PbTl₂Se₃ [C2/m] / PET-OMAD-S (machine-learned potential) / bulk modulus K 46 GPa
V₂ZrTe₄ [Cm] / r2SCAN / ΔEf -0.81 eV per atom
Al₂NiPt₂Ru₃ [P4/mmm] / PET-OMat-S (machine-learned potential) / ΔEf -0.24 eV per atom
ordered Ti₀.₇₅Hf₀.₂₅C [Cmmm] / r2SCAN / length of lattice vector a 6.244 Å / lattice parameter b 8.830 Å / c lattice constant 3.128 Å / mass density 7.129 g/cm^3 / average nearest-neighbor distance ⟨dNN⟩ 2.190 Å / shortest C–neighbor distance in the first coordination shell 2.170 Å
MnNb₅ [P4/mmm] / PBEsol+DMFT / max. long-lived d moment (PM state) 0.319 μ_B / maximum instantaneous local moment of a d shell 2.002 μ_B / mass enhancement m*/m 1.173
ordered Ni₃Si₀.₅Ge₀.₅ [R-3m] / TASK / calculated energy band gap 0.00 eV
RuTi₆TeSe [P-6] / r2SCAN / average volume per atom 16.9 Å^3/atom
In₂YNaCl₆ [R3] / PET-OMat-S (machine-learned potential) / ΔEf -1.81 eV per atom
Ru₂B₃ [P6₃/mmc] / r2SCAN / length of lattice vector a 2.910 Å / c lattice constant 12.78 Å / mass density 8.317 g/cm^3 / average nearest-neighbor distance ⟨dNN⟩ 2.052 Å / shortest Ru–neighbor distance in the first coordination shell 2.180 Å / d_max from Ru to its first coordination shell 2.190 Å; vs observed: a = 2.905, c = 12.81 Å (hexagonal), density = 8.32 g/cm³ (hexagonal, theoretical density)
wurtz-stannite ZnCu₂SiS₄, [001] axis strained uniaxially by +0.75% / r2SCAN / average volume per atom 18.0 Å^3/atom; vs observed: unstrained ZnCu2SiS4 (Pmn21): volume = 18.26 Å³/atom (296 K, diffraction)
CuMgSTe [P4/mmm], at a pressure of 4.5 GPa / MS-B86bl / density of states within about 0.2 eV of the Fermi energy 0.387 states/eV per atom / Fermi-surface average of vF 5.507 10⁵ m/s
Fe3Pd4Si [I4/mmm] / OFR2 (remark: not the ground state) / maximum site-projected spin moment 2.993 μ_B
WV₃CN₂ [Imm2], same cell size and shape as Nb₃WCN₂ / PBEsol / density of states within about 0.2 eV of the Fermi energy 0.751 states/eV per atom
LuPt2Al2 [P4/nmm], +1% uniaxial strain along [110] / r2SCAN / ⟨ε⊥⟩ -0.308 %
Pb₃CaGe₂O₈ [C2], [010] axis strained uniaxially by +0.5% / r2SCAN+SOC / conduction-band effective mass 1.24 mₑ
Cs₂Ge₂Se₅ [P2₁/c] / r2SCAN+rVV10 / average volume per atom 36.9 Å^3/atom